Within SCAN+rVV10, half-Heusler GdPdBi is found to have a density of states N(E) averaged over approximately E_F ± 0.4 eV of 0.060 states/eV per atom, a spin polarization around the Fermi energy of 24.58 % and a max. atomic spin moment m_s of 6.908 μB.

Within r2SCAN+rVV10, ZrPt2Se4Te2 (No. 156) is found to have a density of states N(E) averaged over approximately E_F ± 0.2 eV of 0.183 states/eV per atom.

Within DFT-LDA, C10H5FN2 (No. 2) is found to have an average volume per atom of 10.1 Å³ per atom. Experimentally, it has a volume of 11.77 Å³/atom (293 K, diffraction).

W2MoVTe8 (P3m1) was studied in r2SCAN+rVV10, where its average volume per atom equals 25.9 Å³ per atom.

CaPbCu4O6 (calcium lead copper oxide) (No. 11) was studied in r²SCAN, where its unit-cell edge length b equals 10.37 Å, its c-axis length equals 8.075 Å, its density equals 6.275 g/cm^3, its mean nearest-neighbour (NN) spacing equals 1.938 Å and its β angle of the conventional unit cell equals 90.38 degrees.

La2Sb2Te3 (No. 166) was studied in rVV10, where its incompressibility equals 30 GPa.

Hg3ZnS2Te2 (No. 156) was studied in SevenNet-0 (machine-learned potential), where its ΔH_f equals -0.24 eV/atom.

Within HSE, InSbSTe2 (No. 44) is found to have a density of states N(E) averaged over approximately E_F ± 0.2 eV of 0.372 states/eV per atom.

Heusler MnCo2Si ((111) biaxial strain, ε = +1%) was studied in GGA-PBEsol, where its net magnetization equals 1.25 μB/atom. As measured, unstrained MnCo2Si (L2_1 full Heusler, Fm-3m) has a saturation moment per atom of 1.268 μB (4 K, neutron diffraction).

Within DFT-LDA, the Np-Ga compound NpGa3 (No. 123) (uniaxial strain ε = +2.25% along [110]) (remark: not the ground state) is found to have a net magnetization of 0.00 μB/atom.

Na3AsS4 (No. 217) was studied in GGA-PBEsol, where its ΔH_f equals -0.78 eV/atom.

the Hg-Ag compound HgAg4 (No. 71) was studied in SevenNet-l3i5 (machine-learned potential), where its ΔH_f equals 0.02 eV/atom.

Within HSE, Mo2Ag2CoAl3 (P4mm) (remark: doubtful) is found to have an average volume per atom of 15.3 Å³ per atom.

Within GGA-PBEsol, Hf5N4 (hafnium nitride) (No. 87) ((110) biaxial strain, ε = -2.4%) is found to have an energy difference ΔE with respect to the unstrained lattice of 23.47 meV atom⁻¹ and an average in-plane normal stress (+ tensile, − compressive) of -12.87 GPa.

1T-PtS2 was studied in HSE06+D3, where its calculated direct band gap equals 1.697 eV.

ZnTe (P63/mmc) was studied in r²SCAN (remark: doubtful: it relaxed to a cell whose proportions differ from the given one's by over 8%), where its average volume per atom equals 30.4 Å³ per atom. In experiments on ZnTe (F-43m), the volume is 28.22 Å³/atom (diffraction).